Task: estimate the GFN1-xTB (tight binding) result for open-framework silicon (Si24) (+3% biaxial strain in the (100) plane, other dimensions held).
Answer: direction-averaged hole mass m$_h$ (harmonic mean) 0.464 mₑ, energy difference ΔE with respect to the unstrained lattice 20.70 meV per atom and ⟨σ$_∥$⟩ (tension positive) 4.137 GPa
When unstrained Si (phase not stated) is measured, the hole mass is 0.16 m_e (smallest effective mass).

Q: What does PET-OMat-S (machine-learned potential) give for GePbCSn in P3m1 (remark: without LO-TO splitting)?
A: The maximum zone-center phonon frequency (no LO-TO splitting) is 563 cm-1.

Q: What does PBEsol give for GeSi$_2$O$_6$ in C2, No. 5 (+2% biaxial strain in the (001) plane)?
A: The maximum distance from O to its first-shell neighbors is 1.743 Å and the lattice strain Δd/d$_0$ of the (001) planes is -0.658 %.

Q: What does r2SCAN+rVV10 give for lead scandium tantalate (Pb$_2$ScTaO$_6$) in Pmm2, No. 25?
A: The calculated energy band gap is 2.9 eV.

Q: What does GFN1-xTB (tight binding) give for In$_7$P$_6$As in Cm, No. 8?
A: The Hill shear modulus is 23.08 GPa, the Young's modulus E in the Hill approximation is 61.96 GPa, the ν$_{VRH}$ is 0.343, the calculated Vickers hardness (empirical relation) is 3.484 GPa, the polycrystalline longitudinal elastic wave velocity v$_l$ is 4.522 km/s and the transverse wave speed c$_T$ in a polycrystalline solid is 2.213 km/s.

Q: What does PET-OMat-S (machine-learned potential) give for GeSiN$_2$O in Cm, No. 8 (-1% biaxial strain in the (001) plane)?
A: The lowest optical-branch frequency at the BZ center (negative for an imaginary mode) is 202.9 cm-1.

Q: What does PBEsol give for AuAgIn in F-43m, No. 216?
A: The unit-cell parameter a is 6.372 Å, the density is 10.77 g/cm³ and the average nearest-neighbor distance ⟨d$_{NN}$⟩ is 2.759 Å.

Task: estimate the vdW-DF-C09 result for Mn$_3$Ni$_3$Sn$_2$ in Amm2, No. 38 (+1.2% biaxial strain in the (001) plane).
Answer: calculated energy band gap 0.0 eV

Task: estimate the PBE0@PBE result for GaAlN$_2$ in R3m, No. 160 (+4.5% shear strain between [11-20] and [1-100]).
Answer: calculated energy band gap 4.5 eV

Q: What does GW (G₀W₀@PBE) give for cubic SrTiO3 in Pm-3m?
A: The calculated energy band gap is 3.3 eV.
Measurements on it find a band gap of 3.2 eV (298 K).

Task: estimate the PBE result for Ba$_2$ZrTiO$_6$ in Amm2, No. 38 (remark: without LO-TO splitting).
Answer: maximum zone-center phonon frequency (no LO-TO splitting) 682 cm-1

Q: What does PBEsol give for CdIn$_2$GeO$_6$ in P-6m2, No. 187 (at 2.5 GPa)?
A: The electronic DOS in a window of about ±0.2 eV centered on the Fermi energy is 0.087 states/eV per atom.

Task: estimate the GFN1-xTB (tight binding) result for 2H-silicon carbide (+3% biaxial strain in the (0001) plane, other dimensions held).
Answer: calculated E$_g$ (direct) 4.263 eV
Experiment gives unstrained SiC (3C, F-43m) a smallest direct gap of 6.0 eV (298 K).

Task: estimate the PBE+rVV10L+U result for silver chromium disulfide (AgCrS$_2$) in R3m, No. 160.
Answer: maximum site-projected spin moment 3.096 μ_B
As measured, AgCrS2 (R3m) has an ordered moment of 2.66 μB (for Cr, 1.5 K, neutron powder diffraction).

Q: What does LDA give for SnGeTe$_2$ in R-3m, No. 166 (+3.6% biaxial strain in the (0001) plane, other dimensions held) (remark: doubtful: the gap is so narrow that the bands may be crossed or inverted)?
A: The calculated E$_g$ (direct) is 0.300 eV.

Q: What does RPBE give for BaSrNb$_2$O$_6$ in P4/mmm, No. 123 (on the lattice of BaSrPb2O6)?
A: The electronic DOS in a window of about ±0.2 eV centered on the Fermi energy is 0.304 states/eV per atom.

Q: What does AM05 give for AlB3P4 in P-43m?
A: The ΔH$_f$ is -0.2 eV atom⁻¹.

Task: estimate the PBE result for HfZr$_2$O$_6$ in Immm, No. 71.
Answer: ΔH$_f$ -3.4 eV atom⁻¹

Q: What does PET-OMat-S (machine-learned potential) give for PbZnSe$_2$ in P3m1, No. 156 (remark: without LO-TO splitting)?
A: The maximum zone-center phonon frequency (no LO-TO splitting) is 188 cm-1.

Task: estimate the LDA result for ScInN$_2$ in R-3m, No. 166.
Answer: elastic constant C$_{13}$ 112.1 GPa, elastic constant C$_{33}$ 376.5 GPa, elastic constant C$_{44}$ 90.05 GPa, ν$_{VRH}$ 0.266, polycrystalline longitudinal elastic wave velocity v$_l$ 7.372 km/s and transverse wave speed c$_T$ in a polycrystalline solid 4.160 km/s

Q: What does rSCAN give for Y$_2$ScAlO$_6$ in R-3, No. 148?
A: The calculated E$_g$ (direct) is 4.981 eV.

Task: estimate the PET-OMAD-S (machine-learned potential) result for Cs$_2$AgAlI$_6$ in P4/mmm, No. 123.
Answer: lowest optical-branch frequency at the BZ center (negative for an imaginary mode) -141.2 cm-1

Task: estimate the PET-OMAD-S (machine-learned potential) result for Al$_2$NbC$_3$ in Immm, No. 71 (remark: without LO-TO splitting).
Answer: maximum zone-center phonon frequency (no LO-TO splitting) 697 cm-1

Q: What does EAM (force field) give for PtNi$_5$Al$_2$ in R-3m, No. 166?
A: The volume per atom is 12 Å³ per atom.